Computed values

formula, symmetry, system, theory, result, observed
Cu3Ge (copper germanide), #123, at the lattice parameters of Pd3Ge, r²SCAN+SOC, average DOS within approximately ±0.4 eV of the Fermi level 0.344 states/eV per atom, -
TiIrRhPt, #47, -, PBEsol, average DOS within approximately ±0.4 eV of the Fermi level 0.547 states/eV per atom; Γ-point frequency of the computational cell's topmost phonon branch 253.6 1/cm; alloy formation enthalpy from the P4/mmm parent compounds TiIrPt2 and TiIrRh2 -39.99 meV per atom, -
Ca3NbO4, P2/c, -, PBEsol, average DOS within approximately ±0.4 eV of the Fermi level 0.173 states/eV per atom, -
BaMn2Sb2, #69, -, HSE06, average DOS within approximately ±0.4 eV of the Fermi level 0.364 states/eV per atom; spin polarization ratio near the Fermi energy -33.05 %; maximum atom-resolved spin moment 4.387 Bohr magnetons, "BaMn2Sb2 (tetragonal ThCr2Si2-type, I4/mmm): ordered moment 3.83 μB (single crystal, for Mn, 6 K, single-crystal neutron diffraction)"
TaSn2, #140, -, r2SCAN, average DOS within approximately ±0.4 eV of the Fermi level 0.514 states/eV per atom, -
NaCl-type hafnium carbide, -, -, LDA, average DOS within approximately ±0.4 eV of the Fermi level 0.146 states/eV per atom, -
HgAl2, #225, -, LDA, average DOS within approximately ±0.4 eV of the Fermi level 0.254 states/eV per atom, -
HfZr2C, #15, -, PBEsol, average DOS within approximately ±0.4 eV of the Fermi level 0.840 states/eV per atom; Γ-point frequency of the computational cell's topmost phonon branch 588.4 1/cm; alloy formation enthalpy from the Immm parent compounds Zr3C and Hf3C 5.378 meV per atom, -
NbRu5, #65, -, BEEF-vdW, average DOS within approximately ±0.4 eV of the Fermi level 1.119 states/eV per atom, -
Zr2HfNbSe8, C2/m, +1% biaxial strain in the (100) plane, optB86b-vdW, average DOS within approximately ±0.4 eV of the Fermi level 0.364 states/eV per atom, -
Ag2Ge2Si2As5P, #1, -, PBEsol, average DOS within approximately ±0.4 eV of the Fermi level 0.194 states/eV per atom; modulus of rigidity (Hill average) 26.16 GPa; E_Hill 69.79 GPa; Γ-point frequency of the computational cell's topmost phonon branch 393.0 1/cm; alloy formation enthalpy from the Cm parent compounds AgGeSiP3 and AgGeSiAs3 5.269 meV per atom; VRH Poisson's ratio 0.334, -
ordered Ge0.5Si5.5C, #160, -2.4% [0001] uniaxial strain, PBEsol, average DOS within approximately ±0.4 eV of the Fermi level 0.118 states/eV per atom; E(ε) − E(0) 6.904 meV per atom; uniaxial stress (tension positive) -5.302 GPa, -